Simulation summary

Calculations on ScGa2AlN4 (P-42m) with DFT-PBEsol yield a volume of 11.8 Å^3/atom.
With B3LYP, we obtain for Sc$_2$Ge$_2$Te$_5$ (P-3m1) a computed E$_{gap}$ of 1.56 eV.
Calculations on Li$_6$HgO$_4$ (P4$_2$/nmc) with LDA+U yield an average electron effective mass of 0.53 m_e.
Calculations on SrMnCoAs$_2$ (I-4m2) (+1.6% (001) biaxial strain, out-of-plane dimension fixed) with DFT (LDA) yield a net magnetic moment μ of 0.18 Bohr magnetons per atom.
With DFT (LDA), we obtain for ordered AlSb$_{0.5}$P$_{0.5}$ (P-6m2) (remark: doubtful: it includes the strain energy of another functional's geometry) a ΔH$_f$ of 0.30 eV atom⁻¹.
Calculations on Si$_2$GeO$_6$ (C222) (-3% equibiaxial strain in (100)) with DFT-PBEsol (remark: doubtful) yield a smallest first-neighbour distance of germanium of 1.741 Å and a distance from Ge to its farthest first-shell neighbor of 1.741 Å.
With PET-OMat-S (machine-learned potential), we obtain for NiSnN$_2$ (P3m1) a second-order elastic constant C$_{44}$ of 16.70 GPa, a Poisson's ratio (Voigt–Reuss–Hill average) of 0.390, a longitudinal wave velocity of the polycrystalline aggregate of 5.436 km s⁻¹, a transverse wave speed c$_T$ in a polycrystalline solid of 2.305 km s⁻¹ and a Debye characteristic temperature from elastic data of 329.5 K.
Calculations on tetragonal perovskite BaTiO$_3$ (uniaxial [100] strain of +2%) with DFT-PBEsol yield a lowest optical phonon frequency at Γ (imaginary shown as negative) of -221.2 cm-1.
Experimentally, Bi2Te3 (R-3m) has a bulk modulus of 32.5 GPa (alpha, rhombohedral tetradymite). With DFT (LDA), we obtain for Bi$_2$Te$_3$ (R-3m) a B$_0$ of 50 GPa.
With DFT-PBEsol, we obtain for Ba3HfZr2O9 (Cmmm) (+3% biaxial strain in the (001) plane) an average electron effective mass of 0.50 m_e.
Calculations on RuCoRh (P3m1) with DFT-PBEsol yield a ΔH$_f$ of 0.12 eV atom⁻¹.
With DFT-PBEsol, we obtain for ordered Si$_{0.5}$Ge$_{0.5}$ (R-3m) (uniaxial [11-20] strain of -2%) a lowest optical phonon frequency at Γ (imaginary shown as negative) of 71.20 cm-1.
With rev-vdW-DF2, we obtain for AgCuAl$_2$ (P4mm) a mean density of states in a window of roughly ±0.2 eV centred on E$_F$ of 0.349 states/eV per atom.
Calculations on Na$_2$PtC$_2$ (P-3m1) with DFT (LDA) (remark: doubtful: it includes the strain energy of another functional's geometry) yield a ΔH$_f$ of 0.03 eV atom⁻¹.
With PET-OMat-S (machine-learned potential), we obtain for BaZrPCl (R3m) a second-order elastic constant C$_{44}$ of 20.29 GPa, a Poisson's ratio (Voigt–Reuss–Hill average) of 0.302, a longitudinal wave velocity of the polycrystalline aggregate of 3.814 km s⁻¹, a transverse wave speed c$_T$ in a polycrystalline solid of 2.032 km s⁻¹ and a Debye characteristic temperature from elastic data of 228.7 K.
When NiCO3 (R-3c) is measured, the ordered moment is 1.9 μB (for Ni, at 4.5 K, by neutron diffraction, on a powder). Calculations on gaspéite (NiCO$_3$) with DFT-PBEsol yield a maximum local spin moment of 1.518 Bohr magnetons.
With DFT-PBE, we obtain for ordered Cd$_{0.25}$Zn$_{0.75}$O (P3m1) (+1.5% (0001) biaxial strain, out-of-plane dimension fixed) a strain-induced change in total energy of 4.244 meV atom⁻¹ and an average of the two in-plane principal stresses (tension taken as positive) of 3.498 GPa.
With rigid-ion Morse (force field), we obtain for MgNiO$_2$ (C2/m) (+0.75% equibiaxial strain in (001)) a volume of 9.5 Å^3/atom.
As measured, K2SnCl6 (P4/mnc) has a volume of 27.61 Å³/atom (diffraction). With PET-OMAD-S (machine-learned potential), we obtain for tetragonal K$_2$SnCl$_6$ (P4/mnc) a volume of 27.5 Å^3/atom.
Calculations on ordered MgS$_{0.5}$Se$_{0.5}$ (R3m) with PW91 yield a modulus of rigidity (Hill average) of 17.47 GPa, a VRH Young's modulus of 46.92 GPa, a second-order elastic constant C$_{33}$ of 83.77 GPa, a second-order elastic constant C$_{44}$ of 15.06 GPa and a transverse wave speed c$_T$ in a polycrystalline solid of 2.590 km s⁻¹.
With WC, we obtain for Sc$_2$InN$_3$ (I4/mmm) a volume of 11.8 Å^3/atom.
When Sc2O2S (hexagonal, P63/mmc) is measured, the formation enthalpy is -1828 kJ/mol, or -3.789 eV/atom (298 K). With SevenNet-0 (machine-learned potential), we obtain for Sc$_2$O$_2$S (I4/mmm) a ΔH$_f$ of -2.94 eV atom⁻¹.
Calculations on Y$_4$AsO$_4$Cl (P2/m) (uniaxial [010] strain of +0.5%) with DFT-PBE (remark: doubtful) yield a hole effective mass (harmonic mean over directions) of 0.724 m_e.
With PET-OMat-S (machine-learned potential), we obtain for Sn$_2$NCl (P-4m2) a lowest optical phonon frequency at Γ (imaginary shown as negative) of -44.59 cm-1.
Calculations on ordered Sn$_{0.5}$Ge$_{0.25}$Si$_{0.25}$ (R3m) (+1.2% equibiaxial strain in (0001)) with DFT-PBE yield a strain-induced change in total energy of 2.822 meV atom⁻¹ and an average of the two in-plane principal stresses (tension taken as positive) of 1.249 GPa.
With AM05, we obtain for ordered Cd$_{0.5}$Zn$_{0.5}$S (P3m1) (+2.4% equibiaxial strain in (0001)) a volume of 22.8 Å^3/atom.
Calculations on GaAlPSb (I2$_1$2$_1$2$_1$) (shear strain of +5.4% between the [100] and [001] directions) with DFT-PBE yield a hole effective mass (harmonic mean over directions) of 0.144 m_e, a strain-induced change in total energy of 10.37 meV atom⁻¹ and a τ$_{shear}$ of 2.441 GPa.
With DFT-PBEsol, we obtain for an ultrathin sheet of CdPb$_5$O$_6$ (uniaxial strain ε$_{yy}$ = +0.5%, y in-plane and ⊥ shortest lattice vector) (remark: doubtful) a valence band maximum below the vacuum level of 4.58 eV.
With SevenNet-0+D3(BJ) (machine-learned potential), we obtain for Al2PAs (R3m) a modulus of rigidity (Hill average) of 32.55 GPa, a VRH Young's modulus of 86.86 GPa, a second-order elastic constant C$_{11}$ of 134.6 GPa, a second-order elastic constant C$_{12}$ of 64.06 GPa, a second-order elastic constant C$_{13}$ of 59.11 GPa and a second-order elastic constant C$_{33}$ of 152.5 GPa.
With DFT-PBE, we obtain for Pb2ZrTiO6 (Pmm2) (started as Pm) (remark: doubtful) a cell length c of 4.452 Å.
With DFT-PBE, we obtain for PbPtBr6 (R-3m) a volume of 42.0 Å^3/atom.
Calculations on BaZrAl$_6$ (P4/mmm) with PET-OMat-S (machine-learned potential) yield a lowest optical phonon frequency at Γ (imaginary shown as negative) of -105.9 cm-1.